At the DFT-r2SCAN level, cubic BaSnO3 in Pm-3m shows a theoretical direct gap E_g^dir of 2.04 eV. Measurements on it find a smallest direct gap of 3.57 eV (cubic perovskite, single crystal, 300 K, STEM-EELS). According to DFT-r2SCAN, cubic TaMoRe2 in Fm-3m has a compression modulus of 312 GPa. At the phonons at Γ and the response to a field (r2SCAN+rVV10) level, tetragonal CuZnAuSiTe4 in I-4 (temperature: 600, bands: hse06, carriers: electrons, doping: 19) shows an ε_s (AMSET input) of 14.1 and an effective polar optical phonon energy ħω_po of 19 meV. According to r2SCAN+U, Cr2SnO4 in R-3m has a shear elastic modulus of 24 GPa and a Young's modulus of 57 GPa.